{"compound": "Ag", "system": "(001) thin film, thickness ≈ 8 Å, Pt substituted for the outermost Ag", "method": "PBEsol", "computed band gap [eV]": 0.00}
{"compound": "Sc2YN3", "space_group": "Immm", "method": "PBE", "remark": "doubtful: it includes the strain energy of another functional's geometry", "formation energy per atom [eV/atom]": -1.80}
{"compound": "PbSnSTe", "space_group": "R3m", "system": "(11-20) surface, 4.4 Å film", "method": "PBE", "conduction band minimum below the vacuum level [eV]": 3.44}
{"compound": "tetragonal YOF", "system": "(100) surface, 9.5 Å thick film", "observed": "bulk YOF (R-3m): band gap 7.2 eV (powder)", "method": "HSE06@PBE", "computed smallest valence-to-conduction band gap at the same k-point [eV]": 5.647}
{"compound": "beta-Li2SO4", "space_group": "P21/c", "system": "(100) surface, 8.1 Å thick film", "method": "LDA", "valence band maximum below the vacuum level [eV]": 7.39}
{"compound": "Si3GeC4", "space_group": "P-43m", "method": "PBEsol", "compression modulus [GPa]": 212}
{"compound": "TiN", "system": "neutral vacant N site, in the nitrogen-rich limit, using a cell of 32 atoms", "method": "r²SCAN", "remark": "doubtful: it includes the strain energy of another functional's geometry", "E_form [eV]": 3.17}
{"compound": "SnSiGe2", "space_group": "P-4m2", "system": "neutral O in an interstitial position, relative to the pure elements, supercell of 32 atoms", "method": "PBE", "E_form [eV]": -2.31}
{"compound": "SnIn3Pt2", "space_group": "R3m", "method": "PET-OMAD-S (machine-learned potential)", "formation energy per atom [eV/atom]": -0.49}
{"compound": "Sc3C2F", "space_group": "P-3m1", "system": "(11-20) surface, 6.6 Å thick film", "method": "HSE06", "valence band maximum below the vacuum level [eV]": 3.56}
{"compound": "HfSSe", "system": "neutral Se vacancy in a sheet, 36-atom cell", "method": "AM05", "work function [eV]": 4.80}
{"compound": "SnNiAu", "space_group": "I4/mmm", "system": "(001) surface, 6.3 Å thick film", "method": "PBEsol", "surface energy [J m⁻²]": 0.76}
{"compound": "CsCl-type RuSi", "system": "substitutional Ge impurity at the Si site, site fraction 1/16", "method": "SevenNet-0 (machine-learned potential)", "energy of substitution [eV]": 0.88}
{"compound": "Ga3In2Sb5", "space_group": "R3m", "method": "PBEsol", "remark": "doubtful", "D(E) averaged from about 0.4 eV below to about 0.4 eV above EF [states/eV per atom]": 0.057}
{"compound": "Ga3In3B2N8", "space_group": "Cm", "method": "r2SCAN+rVV10", "computed band gap [eV]": 0.43}
{"compound": "CsCl-type PbLi", "system": "neutral vacant Pb site, 32 atoms per supercell", "method": "PBE+D3(BJ)", "D(E) averaged from about 0.4 eV below to about 0.4 eV above EF [states/eV per atom]": 0.350}
{"compound": "InGa3Se3S", "space_group": "P3m1", "system": "neutral Ga vacancy (next to 1 Ga and 3 S), under +2% of biaxial strain in the (0001) plane (on the ordered crystal's own axes), 32-atom cell, from the pure elements", "method": "PBE+D4", "remark": "doubtful: it includes the strain energy of another functional's geometry", "E_form [eV]": 2.89}
{"compound": "AlCuAg", "space_group": "Imm2", "system": "(010) surface, 4.8 Å thick film", "method": "PBE", "D(E) averaged from about 0.2 eV below to about 0.2 eV above EF [states/eV per atom]": 0.350}
{"compound": "Ga5P4As", "space_group": "Cm", "system": "substitutional Mg impurity at the Ga site (site 2 of 5), site fraction 1/15", "method": "PBEsol", "lattice constant a [Å]": 12.93, "unit cell dimension b [Å]": 3.876, "lattice parameter c [Å]": 9.528, "⟨d⟩ from the doped site to its 4 NNs [Å]": 2.480, "relative change in volume per atom [%]": 1.138}
{"compound": "Ti4C3N", "space_group": "Pm-3m", "system": "substitutional S impurity at the N site, site fraction 1/4", "method": "PBEsol", "energy of substitution [eV]": 2.07}
{"compound": "Fe2PtPd", "space_group": "Pmmm", "system": "(110) surface, 8.7 Å film", "method": "WC", "computed band gap [eV]": 0.00}
{"compound": "BiMn", "space_group": "P63/mmc", "observed": "ordered moment 4 μB (low-temperature phase, NiAs type, for Mn, 10 K, neutron diffraction)", "method": "PBEsol", "D(E) averaged from about 0.2 eV below to about 0.2 eV above EF [states/eV per atom]": 0.495, "mean magnitude of the group velocity on the Fermi surface [10⁵ m/s]": 5.282, "spin polarization near EF [%]": 1.82, "highest spin magnetic moment among all atomic sites [Bohr magnetons]": 3.555}
{"compound": "CdZn3S4", "space_group": "P-43m", "method": "MACE-MPA-0 (machine-learned potential)", "formation energy referenced to the F-43m phases of CdS and ZnS [meV atom⁻¹]": 15.95}
{"compound": "GeTiO3", "space_group": "R-3", "method": "PBEsol", "formation energy per atom [eV/atom]": -2.37}